DFT results

tetragonal Zn3In2Ca (space group P4/mmm, No. 123) was studied in PET-OMAD-S (machine-learned potential), where its average volume per atom equals 20.8 A^3/atom.
Within r²SCAN, orthorhombic ordered Sr0.5Ca0.5O (space group Pnma, No. 62) is found to have an average volume per atom of 15.8 A^3/atom.
rhombohedral LaCsTe2 (space group R-3m, No. 166) was studied in GGA-PBEsol, where its average volume per atom equals 41.7 A^3/atom.
cubic SnPtCd (space group F-43m, No. 216) was studied in GGA-PBEsol, where its average volume per atom equals 21.3 A^3/atom.
Within optB88-vdW, LiAlS2 (space group I-42d) is found to have an average volume per atom of 19.8 A^3/atom.
corundum V2O3 (space group R-3c) (-2% biaxial strain in the (11-20) plane) was studied in GGA-PBEsol, where its average volume per atom equals 9.2 A^3/atom. As measured, unstrained V2O3 (R-3c) has a volume of 9.91 Å³/atom (diffraction).
Within r²SCAN, tetragonal Ni2SrBaSi2 (space group P4mm, No. 99) is found to have an average volume per atom of 25.4 A^3/atom.
rhombohedral ZnMgSSe (space group R3m, No. 160) (+1.5% biaxial strain in the (10-10) plane) was studied in GGA-PBEsol, where its average volume per atom equals 22.8 A^3/atom.
Within r²SCAN, rock-salt zinc monoselenide (+3% biaxial strain in the (001) plane) is found to have an average volume per atom of 19.4 A^3/atom. Measurements on unstrained ZnSe (F-43m) find a volume of 22.76 Å³/atom (diffraction).
W2MoPt (space group Pmmm) was studied in HSE, where its average volume per atom equals 15.5 A^3/atom.
orthorhombic Rb2TeS2 (space group Cmc21, No. 36) (+2% biaxial strain in the (001) plane) was studied in GGA-PBEsol, where its average volume per atom equals 31.7 A^3/atom.
orthorhombic Au2Cs3I (space group Immm, No. 71) was studied in r²SCAN, where its average volume per atom equals 52.0 A^3/atom.
monoclinic Ga6InAs4Sb3 (space group Cm, No. 8) was studied in MACE-MPA-0 (machine-learned potential), where its average volume per atom equals 27.1 A^3/atom.
Ta3Nb5Au2 (space group Amm2) (at 2 GPa) was studied in HSE, where its average volume per atom equals 17.5 A^3/atom.
AlB3SbAs3 (space group Pm) was studied in HSE, where its average volume per atom equals 16.8 A^3/atom.
orthorhombic AlWSe2S2 (space group Cmmm, No. 65) was studied in r2SCAN+SOC, where its average volume per atom equals 20.7 A^3/atom.
Within r²SCAN, orthorhombic Zr3Zn (space group Pmmn, No. 59) is found to have an average volume per atom of 20.8 A^3/atom.
tetragonal AlIn2BSb4 (space group P-42m, No. 111) was studied in GGA-PBEsol, where its average volume per atom equals 28.4 A^3/atom.
triclinic IBr3 (space group P-1, No. 2) (at 2 GPa) was studied in PET-OMAD-S+D3(BJ) (machine-learned potential), where its average volume per atom equals 28.2 A^3/atom.
Within rMS-RPBEl, orthorhombic CaHOF (space group Pmn21, No. 31) is found to have an average volume per atom of 13.1 A^3/atom.
orthorhombic AgLuBaSe3 (space group Cmcm, No. 63) was studied in PET-OMAD-S (machine-learned potential), where its average volume per atom equals 25.6 A^3/atom.
tetragonal AlCd2CuSe4 (space group I-42m, No. 121) was studied in r²SCAN, where its average volume per atom equals 25.0 A^3/atom.
rock-salt silver monoiodide was studied in PET-OMat-S (machine-learned potential), where its average volume per atom equals 29.0 A^3/atom. In the lab, AgI (P6mm) shows a volume of 34.45 Å³/atom (diffraction).
Within r²SCAN, tetragonal RuMoTaW (space group P4mm, No. 99) is found to have an average volume per atom of 15.7 A^3/atom.
Within r²SCAN, TaW2 (space group Cmme) is found to have an average volume per atom of 16.5 A^3/atom.
monoclinic Al2Sr3As4 (space group C2/c, No. 15) (at 1 GPa) was studied in r²SCAN, where its average volume per atom equals 26.5 A^3/atom.
orthorhombic Rh2Ti (space group Cmmm, No. 65) (+0.5% biaxial strain in the (001) plane) was studied in r2SCAN+SOC, where its average volume per atom equals 14.3 A^3/atom.
Within vdW-DF3-opt2, GeSi2 (space group P-3m1) (at 1.5 GPa) is found to have an average volume per atom of 20.7 A^3/atom.
hexagonal VMoP (space group P-62m, No. 189) was studied in r²SCAN, where its average volume per atom equals 13.2 A^3/atom.
Within r2SCAN+rVV10, Mg2Zn2SnPbO8 (space group C2/m) is found to have an average volume per atom of 11.7 A^3/atom.
rhombohedral barium bismuth oxide (+0.75% biaxial strain in the (11-20) plane) was studied in GGA-PBEsol, where its average volume per atom equals 16.4 A^3/atom. Experimentally, unstrained BaBiO3 (R-3) has a volume of 16.52 Å³/atom (diffraction).
Within PBEsol+D3(BJ), cubic BiAuBa2 (space group Fm-3m, No. 225) is found to have an average volume per atom of 32.8 A^3/atom.